MACE-MPA-0 (machine-learned potential) run on TiCo7 [Fm-3m], in the unit cell of TiRh7 finished: lowest optical phonon frequency at Γ (imaginary shown as negative) = 27.99 cm^-1
PBEsol+SOC run on V4CoAg [P4/mmm], in the unit cell of Ti4CoAg finished: total magnetic moment per atom = 0.50 μB/atom
MACE-MPA-0 (machine-learned potential) run on Sc3Cu2Zn [P4/mmm], [110] axis strained by +1%, remaining dimensions unchanged finished: total energy per atom referenced to zero strain = 0.729 meV/atom, uniaxial stress σ (positive in tension) = 1.308 GPa
DFT-HSE06 run on Ca2SeF2 [I4/mmm] finished: calculated smallest direct gap = 4.106 eV, orientationally averaged effective hole mass (harmonic average) = 0.662 m_e
TM run on BaPdCuGa [R3m], (0001)-plane biaxial strain: +1.5% finished: calculated energy band gap = 0.00 eV
DFT-HSE06 run on ScGaAlN3 [I4mm], under an applied pressure of 7.5 GPa finished: calculated smallest direct gap = 1.938 eV
DFT-HSE06 run on ZrTiHf2O8 [Immm], in the unit cell of ZrTiGe2O8 finished: calculated energy band gap = 4.62 eV
DFT-r2SCAN run on HfV3N4 [Pmm2] finished: electron-phonon interaction constant lambda = 0.702, mean free path l_e of conduction electrons at 300 K = 2.031 nm
DFT (LDA) run on Sc2Te3 [Immm] finished: V/N = 27.6 Å³/atom; vs experiment: Sc2Te3 (Fddd): volume = 29.41 Å³/atom (298 K, diffraction)
PET-OMat-S (machine-learned potential) run on full-Heusler MnCo2Ge (remark: without LO-TO splitting) finished: highest-frequency Γ mode without LO–TO splitting = 265 cm^-1
DFT-r2SCAN run on ScAgTiS4 [Imma] finished: ΔH_f = -1.50 eV/atom
DFT (LDA) run on Ni3Ga2Al [P4/mmm] finished: near-Fermi-level density of states (DOS, window half-width ≈ 0.2 eV) = 0.410 states/eV per atom